Al6 B1 Ga1 P8 in F-43m was studied in GFN1-xTB (tight binding), where its polycrystalline longitudinal elastic wave velocity v_l equals 7.119 km s⁻¹, its v_t (polycrystal) equals 3.869 km s⁻¹ and its Debye temperature from elastic constants equals 470.5 K.

Within WC, the (110) surface of B2 ScCd in Pm-3m (12.3 Å film) (remark: doubtful: it includes the strain energy of another functional's geometry) is found to have a specific surface energy of 1.27 J/m^2.

Within DFT-PBEsol, neutral antisite W on the Ge sublattice (W_Ge) (next to 2 Ge, 3 Si and 5 W) in Ge1 Si1 W1 in Amm2 (24-atom supercell) is found to have a mean outward relaxation of the nearest neighbours around the defect of 0.000 angstrom and a largest atomic shift in the host crystal of 0.060 angstrom.

Within HSE06@PBE, a sheet of Sn4Se5S3 in Cm (2 layers) (remark: doubtful) is found to have an electron affinity of 5.04 eV.

Within DFT-PBE, a two-dimensional crystal of Hf1 Se2 Sn1 Te2 is found to have an a-axis lattice constant of 3.869 angstrom, a cell parameter along the b axis of 7.034 angstrom, a mean NN distance of 2.757 angstrom, a thickness d from the bottommost to the topmost atom of 3.417 angstrom and an average nearest-neighbor distance around Te (CN = 3) of 2.964 angstrom.

a (0001)-oriented Ga1 Ru3 surface in P63/mmc (6.5 Å thick film) was studied in LDA (VWN), where its D(E) averaged from about 0.2 eV below to about 0.2 eV above E_F equals 1.267 states/eV per atom.

a (010)-oriented Al2 As2 Ga1 P1 surface in Imm2 (12.0 Å thick film) was studied in HSE06@PBE, where its ionisation energy equals 5.67 eV.

Within optB88-vdW, a two-dimensional crystal of S2 Se2 Sn1 Ti1 in P2/m (1 monolayer) (remark: doubtful: it includes the strain energy of another functional's geometry) is found to have a cleavage energy of 0.35 J/m^2.

A Sn-on-Al substitution (Sn_Al) in Al1 Na1 Si1 in P4/nmm (1-in-8 replacement) was studied in DFT (LDA), where its D(E) averaged from about 0.4 eV below to about 0.4 eV above E_F equals 0.179 states/eV per atom.

Nb1 W1 in P21/m was studied in DFT-PBEsol, where its calculated E_g equals 0.00 eV.

Al3 As2 Sb1 in I-4m2 was studied in DFT-HSE06, where its calculated minimum direct energy gap equals 1.860 eV.

Within MACE-MPA-0+D3(BJ) (machine-learned potential), I2 La1 O2 Y1 in Imma is found to have a modulus of rigidity (Hill average) of 24.86 GPa, a Hill-averaged Young's modulus of 59.41 GPa, a maximum zone-centre vibrational frequency of the computational cell of 519.5 cm-1, an enthalpy of mixing ΔH_mix from the P4/nmm end members LaOI and YOI of 17.73 meV atom⁻¹ and a Poisson's ratio (Voigt–Reuss–Hill average) of 0.195.

Within DFT-PBE, a (11-20)-oriented C2 Nb1 Si1 surface in P63mc (6.4 Å thick film) is found to have an ionisation energy of 4.14 eV.

hexagonal gallium phosphide was studied in DFT-PBEsol, where its volume per atom equals 20.6 Å³ per atom. In experiments on GaP (F-43m), the volume is 20.24 Å³/atom (diffraction).

Within DFT-PBE, a neutral Se vacancy defect (Vac_Se) in B1 lead selenide (lead-rich, 32 atoms/cell) is found to have an E_form of 1.05 eV.

Within DFT-PBEsol, Nb1 O8 Ti2 W1 in Immm is found to have a D(E) averaged from about 0.4 eV below to about 0.4 eV above E_F of 0.510 states/eV per atom.